[r2SCAN] Sc3PdGa5 [P-62m]: atomic volume = 17 Å³/atom
[LDA] TaPd2Ni [P4/mmm], (001) plane strained biaxially by -1.2%: atomic volume = 14 Å³/atom
[PBEsol] Sr3V2O8 [R-3m]: atomic volume = 14 Å³/atom; vs observed: volume = 14.10 Å³/atom (diffraction)
[rev-vdW-DF2] SnZnS2 [R3m]: atomic volume = 25 Å³/atom
[LDA] GaBP2 [P-4m2], (110) plane strained biaxially by -1.2%: atomic volume = 15 Å³/atom
[r2SCAN] Co2VSi3 [P-4m2]: atomic volume = 13 Å³/atom
[HSE06] InGa3PSb3 [P3m1]: atomic volume = 28 Å³/atom
[PET-OMAD-S (machine-learned potential)] vanadium digermanide (VGe2) [I4/mmm]: atomic volume = 14 Å³/atom
[PBEsol] Ti2InAl3 [Cmmm]: atomic volume = 17 Å³/atom
[r2SCAN] IrPt4 [I4/m]: atomic volume = 15 Å³/atom
[PBEsol] wurtzite BeS [P63mc], at 3 GPa: atomic volume = 14 Å³/atom
[r2SCAN] CaCu2P [I-4m2]: atomic volume = 18 Å³/atom
[WC] CuSi2 [P4/mmm]: atomic volume = 14 Å³/atom
[AM05] Ba4Hf3SnO12 [P4/mmm]: atomic volume = 14 Å³/atom
[r2SCAN] Sr2CuO4 [I4/mmm], P = 4 GPa: atomic volume = 13 Å³/atom
[SG4] SnCd4Se5 [I-4], (001) plane strained biaxially by +1%: atomic volume = 30 Å³/atom
[r2SCAN] InGa6P7 [R3m], (0001) plane strained biaxially by -1%: atomic volume = 21 Å³/atom
[PBEsol] Cu2HgSiSSe3 [Cm]: atomic volume = 21 Å³/atom
[AM05] MgZrN2 [I41/amd], (001) plane strained biaxially by -1%: atomic volume = 11 Å³/atom
[PBEsol] LaAg4Zn [Cmmm]: atomic volume = 20 Å³/atom
[HISS] GaIn4P2As3 [Imm2], (001) plane strained biaxially by +2%: atomic volume = 26 Å³/atom
[PBEsol] AgCu2AsTe4 [Pmn21]: atomic volume = 27 Å³/atom
[PBEsol] TaHf4VC3 [P3m1]: atomic volume = 15 Å³/atom
[r2SCAN] CoSnCl5F [P1], at 2 GPa: atomic volume = 20 Å³/atom
[PBEsol] TlMgZnBO3Br2 [R3]: atomic volume = 23 Å³/atom
[r2SCAN+rVV10] modified-fluorite ruthenium oxide: atomic volume = 9 Å³/atom; vs observed: RuO2 (P42/mnm): volume = 10.45 Å³/atom (diffraction)
[rev-vdW-DF2] 2H-BaNiO3 [P63/mmc], +3% biaxial strain in the (0001) plane: atomic volume = 14 Å³/atom; vs observed: unstrained BaNiO3 (P63/mmc): volume = 13.20 Å³/atom (diffraction)
[LDA] Mg2Pt4Pd2B [I4/mmm]: atomic volume = 14 Å³/atom
[PBEsol] BaSr2LaO4 [Cm]: atomic volume = 18 Å³/atom
[r2SCAN] Y2B2O4SeS [Cm]: atomic volume = 19 Å³/atom
[HSE06] Cd5SSe2Te2 [R3m]: atomic volume = 24 Å³/atom
[HSE12s] Ca2Co2Ge2C [C2/m]: atomic volume = 17 Å³/atom